Calculated properties

Compound  Symmetry  System  lab value  Theory  Result
orthorhombic CrRuP  Pnma, #62  (001) plane strained biaxially by +0.8%  -  DFT-r2SCAN  maximum site-projected spin moment 3.305 μB; E_strained − E_unstrained 1.650 meV/atom; average in-plane stress (tensile positive) 2.580 GPa
tetragonal SrMnSb2  P4/nmm, #129  (001) plane strained biaxially by -0.75%  unstrained SrMnSb2 (orthorhombic Pnma): ordered moment = 3.8 μB (for Mn, neutron diffraction)  HISS  maximum site-projected spin moment 4.532 μB